First-principles data

When K3SeO4H [P-43m] is calculated with PBEsol (remark: without LO-TO splitting), the highest Γ-point phonon frequency is 825 cm^-1. When B3 ZnO is calculated with PBEsol (remark: without LO-TO splitting), the highest Γ-point phonon frequency is 385 cm^-1. In the lab, ZnO (P63mc) shows a highest zone-centre phonon of 552 cm⁻¹ (the silent B1 mode, at 10 K, by inelastic neutron scattering, on a single crystal). We ran PBEsol on Sr2ZnAl6 [C2/m] (remark: without LO-TO splitting) and found that its highest Γ-point phonon frequency is 325 cm^-1. When post-perovskite MgSiO3 is calculated with r2SCAN (remark: without LO-TO splitting), the highest Γ-point phonon frequency is 831 cm^-1. In the lab, MgSiO3 (R-3) shows a highest zone-centre phonon of 802 cm⁻¹ (powder, 293 K, Raman spectroscopy). When anti-CdI2-type Ti2O [P-3m1] (-1% uniaxial strain along [1-100]) is calculated with GFN1-xTB (tight binding) (remark: without LO-TO splitting), the highest Γ-point phonon frequency is 344 cm^-1. When AlGaN2 [R3m] (+1.6% biaxial strain in the (0001) plane, other dimensions held) is calculated with PBEsol (remark: without LO-TO splitting), the highest Γ-point phonon frequency is 755 cm^-1. We ran PBEsol on tetragonal LaLuCu2O2Te2 [No. 99] (remark: without LO-TO splitting) and found that its highest Γ-point phonon frequency is 453 cm^-1. We ran r2SCAN on tetragonal MgNaAgSnS4 [No. 82] (uniaxially strained by +0.8% along [001]) (remark: without LO-TO splitting) and found that its highest Γ-point phonon frequency is 348 cm^-1. We ran r2SCAN on Li2CdSnTe4 [I-42m] (remark: without LO-TO splitting) and found that its highest Γ-point phonon frequency is 325 cm^-1. When triclinic Sc3CuO6 [No. 2] (-1.5% biaxial strain parallel to (010)) is calculated with PBEsol (remark: without LO-TO splitting), the highest Γ-point phonon frequency is 676 cm^-1. We ran PBEsol on monoclinic NiSn [No. 11] (constrained to the CuSn lattice) (remark: without LO-TO splitting) and found that its highest Γ-point phonon frequency is 203 cm^-1. When Fr2CuAgTiS4 [C222] is calculated with r2SCAN (remark: without LO-TO splitting), the highest Γ-point phonon frequency is 419 cm^-1. We ran HSE06 on tetragonal Cd2Zn2SeTe3 [No. 115] (remark: without LO-TO splitting) and found that its highest Γ-point phonon frequency is 194 cm^-1. We ran r2SCAN on rhombohedral Ga5NP4 [No. 160] (remark: without LO-TO splitting) and found that its highest Γ-point phonon frequency is 593 cm^-1. We ran PBEsol on tetragonal Ba2SrIn [No. 99] (remark: without LO-TO splitting) and found that its highest Γ-point phonon frequency is 101 cm^-1. We ran PET-OMat-S (machine-learned potential) on ZrNiGe half-Heusler (+1.5% biaxial strain parallel to (001)) (remark: without LO-TO splitting) and found that its highest Γ-point phonon frequency is 240 cm^-1. We ran PET-OMat-S (machine-learned potential) on orthorhombic Zn2N [No. 58] (remark: without LO-TO splitting) and found that its highest Γ-point phonon frequency is 358 cm^-1. We ran r2SCAN on monoclinic Na6Ga2As3P [No. 8] (remark: without LO-TO splitting) and found that its highest Γ-point phonon frequency is 293 cm^-1. When cubic YRhS [No. 216] is calculated with SevenNet-0 (machine-learned potential) (remark: without LO-TO splitting), the highest Γ-point phonon frequency is 172 cm^-1. When ε-Ti2N (-3% biaxial strain parallel to (110)) is calculated with HSE06 (remark: without LO-TO splitting), the highest Γ-point phonon frequency is 747 cm^-1. We ran Stillinger-Weber (force field) on rhombohedral Cd2HgZnSe4 [No. 160] (remark: without LO-TO splitting) and found that its highest Γ-point phonon frequency is 312 cm^-1. When tetragonal ordered Hg0.8Zn0.2S [No. 119] (uniaxially strained by -0.5% along [100]) is calculated with r2SCAN (remark: without LO-TO splitting), the highest Γ-point phonon frequency is 284 cm^-1. When cubic Ti2MoPt [No. 225] (constrained to the Hf2MoPt lattice) is calculated with r2SCAN (remark: without LO-TO splitting), the highest Γ-point phonon frequency is 201 cm^-1. When In3Ga5P2As6 [R3m] (+1.6% biaxial strain in the (0001) plane) is calculated with MACE-MPA-0+D3(BJ) (machine-learned potential) (remark: without LO-TO splitting), the highest Γ-point phonon frequency is 349 cm^-1. When tetragonal FePd2Cu [No. 123] is calculated with optPBE-vdW (remark: without LO-TO splitting), the highest Γ-point phonon frequency is 237 cm^-1. We ran PBEsol on tetragonal Ba2TlSbO6 [No. 87] (remark: without LO-TO splitting) and found that its highest Γ-point phonon frequency is 671 cm^-1. We ran MACE-MPA-0 (machine-learned potential) on trigonal K2NaTa3O9 [No. 164] (remark: without LO-TO splitting) and found that its highest Γ-point phonon frequency is 892 cm^-1. When rhombohedral MgGeS2 [No. 166] is calculated with PET-OMat-S (machine-learned potential) (remark: without LO-TO splitting), the highest Γ-point phonon frequency is 264 cm^-1. When orthorhombic Mo2IrRh [No. 65] is calculated with HSE06 (remark: without LO-TO splitting), the highest Γ-point phonon frequency is 221 cm^-1. When tetragonal Fe4Pd5 [No. 139] is calculated with EAM (force field) (remark: without LO-TO splitting), the highest Γ-point phonon frequency is 245 cm^-1. When rhombohedral CuSiAsSe [No. 160] is calculated with SevenNet-0 (machine-learned potential) (remark: without LO-TO splitting), the highest Γ-point phonon frequency is 384 cm^-1. We ran r2SCAN+D3(BJ)-ATM on Ca3Ga2O6 [I4/mmm] (at 3 GPa) (remark: without LO-TO splitting) and found that its highest Γ-point phonon frequency is 724 cm^-1.